Experiment gives PaCl4 (I41/amd) a volume of 26.25 Å³/atom (diffraction). Within r²SCAN, PaCl4 [I41/amd] is found to have a volume of 27.0 Å^3/atom.